First-principles data

Task: estimate the BEEF-vdW result for tetragonal PbCs2Cl2At2 (space group #139) (uniaxially strained by +1% along [110]).
Answer: computed smallest direct gap 2.455 eV

Q: What does B3PW91 give for cubic intermetallic Cs3KAu4 (space group #221) (lattice parameters set to Cs3RbAu4 values)?
A: The computed smallest direct gap is 2.745 eV.

Task: estimate the LAK result for L12 Pt3V (+2% [111] uniaxial strain, lateral dimensions fixed) (remark: doubtful).
Answer: net magnetic moment 0.37 μB/atom
Experiment gives unstrained Pt3V (Pm-3m) a saturation moment per atom of 0.025 μB (4.2 K, high-field magnetization to 150 kOe).

Task: estimate the HSE06 result for rhombohedral barium copper phosphide (BaCu4P2) (space group #166).
Answer: density of states within about 0.2 eV of the Fermi level 0.121 states/eV per atom

Task: estimate the HSE06 result for triclinic Pt3Se2S6 (space group #1) (remark: doubtful: the cell and its end members may not have kept one structure).
Answer: energy of mixing from Pt3Se8 and Pt3S8 in the R-3 structure 7.499 meV/atom

Q: What does r2SCAN-L give for tetragonal hafnium zirconium tantalum germanide (HfZrTa2Ge2) (space group #107)?
A: The formation energy is -0.59 eV/atom.

Q: What does PET-MAD-S 1.6 (machine-learned potential) give for orthorhombic hafnium zirconium titanium nitride (HfZrTi2N4) (space group #25)?
A: The lowest optical phonon at the zone centre (negative if imaginary) is 155.9 cm⁻¹.

Q: What does r²SCAN give for orthorhombic intermetallic TaNb2Mn (space group #71)?
A: The density of states within about 0.2 eV of the Fermi level is 0.569 states/eV per atom and the mean Fermi velocity is 5.322 10⁵ m/s.

Q: What does SevenNet-0 (machine-learned potential) give for monoclinic V2Nb2Ta2AsP5 (space group #8)?
A: The shear modulus (Hill average) is 61.11 GPa, the Young's modulus (Hill average) is 163.0 GPa, the highest zone-centre vibration of the computed cell is 352.0 cm⁻¹, the energy of mixing from Ta2Nb4AsP5 and Ta2V4AsP5 in the Cm structure is 0.702 meV/atom, the Poisson's ratio (Hill average) is 0.334 and the longitudinal speed of sound in a polycrystal is 5.582 km/s.

Task: estimate the PET-MAD-S 1.6 (machine-learned potential) result for tetragonal AlBAs2 (space group #115) ((001) in-plane biaxial strain of +0.75%) (remark: without LO-TO splitting).
Answer: highest zone-center phonon frequency 639 cm-1

Q: What does PET-OMAD-S (machine-learned potential) give for orthorhombic intermetallic Ba2Sr3Pd (space group #71) ((001) in-plane biaxial strain of -2.4%) (remark: without LO-TO splitting)?
A: The highest zone-center phonon frequency is 155 cm-1.

Task: estimate the PET-OMAD-S (machine-learned potential) result for cubic vanadium tin nitride (V3SnN) (space group #221).
Answer: shear modulus (Hill average) 85.52 GPa, Young's modulus (Hill average) 224.5 GPa, elastic constant C11 336.7 GPa, elastic constant C12 131.1 GPa, elastic constant C44 75.62 GPa and Poisson's ratio (Hill average) 0.313

Q: What does MACE-MPA-0 (machine-learned potential) give for rhombohedral gold indium antimonide (AuInSb) (space group #166)?
A: The volume is 26.0 Å³/atom.

Q: What does PET-OMAD-S (machine-learned potential) give for Mg4CdS5 (space group I-4m2)?
A: The formation energy is -1.26 eV/atom.

Q: What does r²SCAN give for cubic intermetallic NbCo2Zn (space group #225) ((001) in-plane biaxial strain of -1.2%) (remark: without LO-TO splitting)?
A: The highest zone-center phonon frequency is 239 cm-1.

Task: estimate the PET-OMat-S (machine-learned potential) result for orthorhombic In3Co3Ir3HfLu2 (space group #44) (remark: not the ground state).
Answer: bulk modulus 144 GPa

Q: What does r²SCAN give for InAl3N2Sb2 (space group Cm) (remark: without LO-TO splitting)?
A: The highest zone-center phonon frequency is 823 cm-1.

Q: What does r²SCAN give for LaCo2B2 (space group I4/mmm) (-3% biaxial strain in the (001) plane)?
A: The lattice constant a is 3.473 Å, the lattice constant c is 10.59 Å, the density is 7.242 g/cm³, the mean distance to the nearest neighbour is 2.164 Å, the shortest distance from La to its first shell of neighbours is 3.022 Å and the longest distance from La to its first shell of neighbours is 3.532 Å.
Measurements on unstrained LaCo2B2 (I4/mmm) find a = 3.619 Å (298 K).

Q: What does r²SCAN give for trigonal yttrium aluminum nitride (YAlN2) (space group #156) (uniaxially strained by -3% along [1-100])?
A: The volume is 14.1 Å³/atom.

Q: What does HSE06 give for rhombohedral Al2In3N4Sb (space group #160)?
A: The density of states within about 0.2 eV of the Fermi level is 0.091 states/eV per atom.

Q: What does SevenNet-0 (machine-learned potential) give for rhombohedral intermetallic NiAg2In4 (space group #166)?
A: The lowest optical phonon at the zone centre (negative if imaginary) is 53.83 cm⁻¹.

Q: What does PBEsol give for In3Al3P5As (space group P3m1)?
A: The bulk modulus is 73 GPa.

Q: What does HSE06 give for tetragonal strontium scandium sulfide (SrSc2S4) (space group #97) (lattice parameters set to SrAl2S4 values)?
A: The computed band gap is 2.50 eV.

Task: estimate the PBEsol result for rock-salt CdO ((001) in-plane biaxial strain of -0.8%).
Answer: density of states within about 0.2 eV of the Fermi level 0.205 states/eV per atom, mean Fermi velocity 2.258 10⁵ m/s, energy relative to the unstrained cell 1.196 meV/atom and mean in-plane stress, positive in tension -1.810 GPa